PBEsol predicts that Cd4SeS3 (P-43m) has a transverse sound velocity vt of the polycrystalline aggregate of 1.825 km/s and a θD from the mean sound velocity of 207.7 K. PBE gives the (10-10) surface of PdNi2 (P-3m1) (9.1 Å film) an average nearest-neighbor distance of 2.457 angstrom, a vertical distance between the film's topmost and bottommost nuclei of 7.618 angstrom and a shortest interatomic contact of 2.383 angstrom. PBEsol predicts that In replacing Ge (InGe) (site 4 of 6) in SnGe6Pb (P3m1) (1 of 24 replaced) has a density of electronic states g(E) within roughly 0.4 eV on either side of the Fermi level of 0.117 states/eV per atom. PBEsol predicts that a two-dimensional crystal of GeSb2SeTe3 has an a of 4.129 angstrom and a thickness between the outermost atoms of 10.62 angstrom. LDA gives Au3Zn (P-6m2) a V/N of 16.0 A^3/atom. Measurements on Au3Zn (Cmce) find a volume of 16.26 Å³/atom (diffraction). HSE03 predicts that a neutral Sb-on-Ga antisite defect (SbGa) (next to 4 As) in Ga3AlAs3Sb (Pm) (32-atom host supercell) has a calculated E_LUMO − E_HOMO of 0.129 eV. r²SCAN+D4 predicts that a sheet of BiSbTe3 (R-3m) (1 layer) has a calculated VBM–CBM gap of 1.01 eV. PBEsol gives SnSi3O8 (C2) (remark: doubtful) a direction-averaged hole mass mh (harmonic mean) of 4.074 m_e. PBEsol gives Ga3SbAs2 (P3m1) an a of 4.128 angstrom, a lattice parameter c of 10.11 angstrom, a ρ_calc of 5.350 g cm⁻³, an average nearest-neighbor distance of 2.490 angstrom and an average nearest-neighbor distance around Ga (CN = 4) of 2.529 angstrom. LDA gives a (311) slab of AuGe2 (gold germanide) (Fm-3m) (7.5 Å thick film) a density of electronic states g(E) within roughly 0.2 eV on either side of the Fermi level of 0.346 states/eV per atom. PBEsol gives a two-dimensional crystal of Si4H (bromine replacing the outermost hydrogen) an average nearest-neighbor distance of 2.302 angstrom, a thickness between the outermost atoms of 14.62 angstrom and a distance from a substituted site to the nearest host atom in the film of 2.229 angstrom. PET-OMat-S+D3(BJ) (machine-learned potential) predicts that SiSe2 (silicon diselenide) (Ibam) has a V/N of 27.1 A^3/atom. Measurements on SiSe2 (Ibam) find a volume of 28.28 Å³/atom (diffraction). LDA predicts that Bi2InSbTe6 (Cm) (remark: doubtful: it includes the strain energy of another functional's geometry) has a formation energy of -0.18 eV per atom. PBE gives the Ni-Fe compound NiFe (C2/m) a V/N of 11.4 A^3/atom. Measurements on NiFe (P4/mmm) find a volume of 11.49 Å³/atom (diffraction). HSE06 predicts that a neutral O vacancy (next to 2 Hf and 1 V) in Hf2TiVO8 (P1) (36-atom cell) has a calculated E_LUMO − E_HOMO of 1.059 eV, a net spin magnetic moment per cell of 3 μ_B and a largest single-site spin moment (m_max) of 1.259 μ_B. PBE+D3(BJ) predicts that Te replacing S (TeS) (site 2 of 2) in MoSeS (molybdenum sulfide selenide) (C2/m) (1 of 8 replaced) has an a of 25.91 angstrom, a b-axis length of 3.230 angstrom, a lattice parameter c of 5.592 angstrom, an average nearest-neighbor distance at the 3-coordinate dopant site of 2.691 angstrom and a volumetric strain based on volume per atom of 2.585 %.